the CdMgSe2(11-20) surface (R3m) (t_film = 10.8 Å) was studied in r2SCAN meta-GGA, where its ionisation energy equals 6.19 eV.

Within HSE06 hybrid DFT, an ultrathin sheet of Janus SnSSe (P3m1) (3L) (remark: doubtful) is found to have an ionisation energy of 6.87 eV.

the AlGaNP(11-20) surface (P3m1) (t_film = 5.2 Å) was studied in DFT-LDA, where its ionisation energy equals 5.54 eV.

the SnGe(11-20) surface (R-3m) (H-terminated 6.6 Å slab) was studied in DFT (PBEsol), where its ionisation energy equals 4.58 eV.

Within DFT (PBE), the 2H-SiC(10-10) surface (H-terminated 16.0 Å slab) is found to have an ionisation energy of 4.95 eV.

Within PBE0@PBE, an ultrathin sheet of SiH (P-3m1) (5L) is found to have an ionisation energy of 5.87 eV.

the AlGaIn2N4(010) surface (Cm) (t_film = 5.0 Å) was studied in BLYP, where its ionisation energy equals 4.94 eV.

Within DFT (PBE), the In4NP3(11-20) surface (R3m) (t_film = 8.1 Å) is found to have an ionisation energy of 5.27 eV.

Within HSE06@PBE, the AlBNP(11-20) surface (P3m1) (t_film = 4.8 Å) is found to have an ionisation energy of 5.96 eV.

Within DFT-LDA, a sheet of Ge4SSeTe2 (P21/m) (2 layers) is found to have an ionisation energy of 4.66 eV.

the rutile SnO2(100) surface (t_film = 12.1 Å) was studied in MS2, where its ionisation energy equals 8.27 eV. In the lab, SnO2 (rutile, P42/mnm) shows an ionisation energy of 8.5 eV.

Within DFT-LDA, a sheet of In2SeS (P-3m1) (2 layers) is found to have an ionisation energy of 6.09 eV.